DFT results

LDA gives KSnSe2S in #2 a formation enthalpy of -0.66 eV/atom.
r²SCAN predicts that Cu2CdSnTe3S in #8 has an average distance between Te and its 4 nearest neighbours of 2.706 Å and an average distance between S and its 4 nearest neighbours of 2.417 Å.
r²SCAN-L gives ordered In0.5Al0.5N in #26 (-0.8% biaxial strain in the (010) plane) a strain energy Es of 1.791 meV/atom and an average in-plane stress (tensile positive) of -2.522 GPa.
HSE06 predicts that MgZn2O3 in I-4m2 (at 6 GPa) has a calculated smallest direct gap of 3.162 eV. Measurements on MgZn2O3 (alloy, P63mc) find a band gap of 3.99 eV (film, optical transmission).
PET-MAD-S 1.6 (machine-learned potential) predicts that Ti3NbRu4 in #47 has a lowest zone-centre optic mode frequency (negative when imaginary) of 97.87 1/cm.
PBEsol gives Na3HF2 in #71 (-0.8% uniaxial strain along [001]) a cell volume per atom of 12.7 Å³/atom.
r²SCAN gives YAuOSe in #67 a lowest zone-centre optic mode frequency (negative when imaginary) of 36.19 1/cm.
PET-MAD-S 1.6 (machine-learned potential) gives SiSSe in #9 a cell volume per atom of 24.3 Å³/atom.
PBEsol predicts that SC16 GaAs (+1% uniaxial strain along [001]) (remark: without LO-TO splitting) has a highest optical phonon frequency at Γ of 247 1/cm. In the lab, unstrained GaAs (F-43m) shows a highest zone-centre phonon of 269 cm⁻¹ (far-infrared ellipsometry).
PBEsol predicts that MgSnO3 in #155 has a cell volume per atom of 11.3 Å³/atom.
HISS predicts that HfIn2Zn in #119 has a lowest zone-centre optic mode frequency (negative when imaginary) of 54.99 1/cm.
r²SCAN+rVV10 gives Ge3O4 in #14 (+1.5% uniaxial strain along [001], other dimensions held) a lowest zone-centre optic mode frequency (negative when imaginary) of 105.8 1/cm.
PET-MAD-S 1.6 (machine-learned potential) predicts that BaAgAl2Si in #44 has a bulk elastic modulus of 58 GPa.
MS2 gives Ti2GaN in R3m (remark: doubtful: it includes the strain energy of another functional's geometry) an energy difference ΔE with respect to the P63/mmc phase of 28.47 meV/atom.
r²SCAN+D3(BJ) gives Tl2TeSeO6F2 in Pm an average ε∞ of 3.872 and a n∞ (orientational average) of 1.968.
PET-OMat-S (machine-learned potential) gives Zr3In2Zn in #123 a formation enthalpy of -0.30 eV/atom.
TM gives ZrRuBr6 in #157 a calculated band-gap energy of 1.48 eV.
PBEsol predicts that Mg2HgZn3S6 in #156 (remark: without LO-TO splitting) has a highest optical phonon frequency at Γ of 400 1/cm.
SCAN gives Sc2AgZn in #123 a calculated band-gap energy of 0.00 eV.
HSE06+D3(BJ) predicts that Hf3SSe4Te in #156 (+1% uniaxial strain along [11-20]) has a cell volume per atom of 24.1 Å³/atom.
HISS+SOC gives CsKAu2F8 in Imm2 a calculated band-gap energy of 5.82 eV.
optB86b-vdW predicts that ordered Ba0.5Ca0.5AgAs0.25P0.75 in #8 (remark: doubtful: the gap is so narrow that the bands may be crossed or inverted) has a calculated band-gap energy of 0.07 eV.
PET-OMat-S (machine-learned potential) gives Ni6Zn2C in #225 a Hill-averaged shear modulus GH of 76.87 GPa, an E_VRH of 201.8 GPa, a single-crystal elastic constant C11 of 258.6 GPa, a single-crystal elastic constant C12 of 139.8 GPa, a single-crystal elastic constant C44 of 91.38 GPa and a Poisson's ratio (Hill) of 0.312.
HSE06 gives V2Rh3 in #71 (at 12 GPa) a calculated band-gap energy of 0.00 eV.
r²SCAN+SOC gives SrMgNiGa in #160 a cell volume per atom of 23.2 Å³/atom.
PET-OMAD-S (machine-learned potential) gives Nb3Cu in #223 (remark: without LO-TO splitting) a highest optical phonon frequency at Γ of 213 1/cm.
r²SCAN+D3(BJ) predicts that ordered Ta0.5Nb0.5PtS3Se in #8 (-1.5% biaxial strain in the (001) plane) has a density of states within about 0.4 eV of the Fermi energy of 0.366 states/eV per atom, a strain energy Es of 2.848 meV/atom and an average in-plane stress (tensile positive) of -1.668 GPa.
r²SCAN predicts that Cd2SeO in #8 has a calculated density of 6.340 g/cm^3, an avg. NN distance rNN of 2.330 Å, a unit-cell parameter a of 13.41 Å, a lattice parameter b of 4.106 Å, a unit cell dimension c of 6.772 Å and a β (conventional cell) of 116.0 degrees.
PBEsol predicts that ordered Sc0.5In0.25Al0.25N in #156 has a n∞ (orientational average) of 2.540.
PET-OMat-S (machine-learned potential) gives ordered CdGeAs0.5PSb0.5 in #5 a bulk elastic modulus of 52 GPa.
r²SCAN predicts that CsRb2ScP2O8 in #164 has a me* of 1.38 mₑ.
TPSS predicts that CaAl2Se4 in #66 (remark: doubtful: it includes the strain energy of another functional's geometry) has a formation enthalpy of -1.28 eV/atom.